DFT results

compound; symmetry; system; theory; remark; result; lab value
HfTiSiGe; P21/m; +0.8% biaxial strain in the (001) plane; r2SCAN; -; "distance from silicon to the furthest atom in its first coordination sphere 2.832 Å; perpendicular strain ε_⊥ along the (001) normal -0.714 %"; -
tetragonal Fe1 Ir1 Sc4; P4/mmm; -; WC; doubtful: it includes the strain energy of another functional's geometry; formation energy per atom -0.41 eV atom⁻¹; -
W6Fe7 μ phase; -; -; PET-OMat-S (machine-learned potential); -; volume 13.0 A^3/atom; -
orthorhombic Au1 Li2; Immm; -; SCAN; doubtful: it includes the strain energy of another functional's geometry; formation energy per atom -0.57 eV atom⁻¹; -
EuGe2-type BaSi2; -; -3% uniaxial strain along [1-100]; MS-PBEl; -; volume 25.4 A^3/atom; unstrained BaSi2 (P-3m1): volume = 25.20 Å³/atom (diffraction)
monoclinic C14H8Se2; P21/c; +1% biaxial strain in the (100) plane; GW (G₀W₀@r²SCAN); -; theoretical band gap 4.20 eV; -
MnGaNO; Pca21; -; vdW-DF-cx; not the ground state; max. atomic spin moment m_s 4.542 μ_B; -
hexagonal Hf1 Si2; P6222; on the lattice of TiSi2; r2SCAN; -; mean density of states in a window of roughly ±0.2 eV centred on E_F 0.291 states/eV per atom; -
PbSn2Te3; P-3m1; -; vdW-DF2; -; formation energy per atom -0.39 eV atom⁻¹; -
tetragonal Ag4 Sn1 Te4; I-42m; -; PET-OMat-S (machine-learned potential); -; volume 30.8 A^3/atom; -
orthorhombic Al7 Co1 Ta2 Ti2; Imm2; -0.5% biaxial strain in the (001) plane; r2SCAN; -; "mean density of states in a window of roughly ±0.4 eV centred on E_F 0.483 states/eV per atom; spin polarization P close to the Fermi level -7.19 %; max. atomic spin moment m_s 1.335 μ_B"; -
anatase TiO2; -; +1.5% shear strain between [001] and [110]; GFN1-xTB (tight binding); -; "E_strain 0.268 meV per atom; tangential stress 0.607 GPa"; -
Ba3SrFe2S9; P3m1; -; HSE06; not the ground state; net magnetization 0.04 μB/atom; -
cubic Cd1 O1; Fm-3m; -; rev-vdW-DF2; -; volume 13.5 A^3/atom; volume = 12.95 Å³/atom (diffraction)
tetragonal Cr3 Ti2 W1; P4/mmm; -; vdW-DF-cx; -; net magnetization 0.23 μB/atom; -
cubic As1 Na3 S4; I-43m; -; PBEsol; -; formation energy per atom -0.78 eV atom⁻¹; -
pyrite-type PdSe2; -; -; PBEsol+DMFT; -; "largest lasting magnetic moment of any d shell in the paramagnetic regime 0.088 μ_B; largest unscreened (instantaneous) d-shell local moment 0.893 μ_B; effective mass enhancement 1.104"; -
LiSr2AuO4; P4/mmm; -; LDA; -; formation energy per atom -2.25 eV atom⁻¹; -
trigonal C1 Mo2 N3 Ta2; P3m1; -0.5% uniaxial strain along [0001]; r2SCAN; -; "a-axis lattice constant 2.914 Å; c-axis length 11.48 Å; density 11.96 g/cc; nearest-neighbor distance averaged over all atoms 2.194 Å; shortest center-to-vertex distance in the C coordination polyhedron 2.174 Å; distance from carbon to the furthest atom in its first coordination sphere 2.233 Å"; -
monoclinic Ba1 Co1 Fe1 P2; C2; -; r2SCAN; -; volume 17.6 A^3/atom; -
cubic Li3 O12 Rb1 Ta4; Im-3; -; HSE06; -; theoretical band gap 3.86 eV; -
trigonal Cs1 K5 Sb2; P3m1; -; PET-OMAD-S (machine-learned potential); -; formation energy per atom -0.40 eV atom⁻¹; -
orthorhombic Ag1 Co1 Cu1 Sn1; Pmmm; -; PBEsol+SOC; -; volume 14.5 A^3/atom; -
Sn3Si5C6Ge2; P3m1; +1.6% biaxial strain in the (0001) plane; r²SCAN+rVV10; -; "a-axis lattice constant 3.337 Å; c-axis length 25.46 Å; density 4.827 g/cc; nearest-neighbor distance averaged over all atoms 2.020 Å; shortest center-to-vertex distance in the Si coordination polyhedron 1.863 Å; perpendicular strain ε_⊥ along the (0001) normal -0.405 %"; -
TiWCo4Ag2; P-4m2; -; PBEsol; -; theoretical band gap 0.00 eV; -
Zr2IrRu3; R-3m; -; rMS-RPBEl; -; volume 16.4 A^3/atom; -
cubic Hg1 Ir7; Fm-3m; -; r2SCAN; doubtful; mean density of states in a window of roughly ±0.2 eV centred on E_F 0.969 states/eV per atom; -
trigonal Co4 Fe2 Mn1 Pt2; P3m1; -; HISS; -; theoretical band gap 0.00 eV; -
orthorhombic Ta3 W1; Immm; +5.4% shear strain between [100] and [010]; HSE12s+SOC; -; "mean density of states in a window of roughly ±0.2 eV centred on E_F 0.799 states/eV per atom; Fermi-surface average of v_F 5.046 10⁵ m/s; E_strain 10.94 meV per atom; tangential stress 3.666 GPa"; -
Lu4CuIn3; P4/mmm; +2.4% biaxial strain in the (001) plane, other dimensions held; PET-MAD-S 1.6 (machine-learned potential); -; "E_strain 12.48 meV per atom; average in-plane normal stress (+ tensile, − compressive) 3.433 GPa"; -
orthorhombic Ag1 Ba1 Lu1 S3; Cmcm; -0.5% biaxial strain in the (001) plane; PBEsol; -; m_e* 0.63 m0; -
monoclinic Al6 As6 Bi1 In2 Sb1; Cm; +4.5% shear strain between [100] and [010]; PBE0-1/3; -; theoretical band gap 1.79 eV; -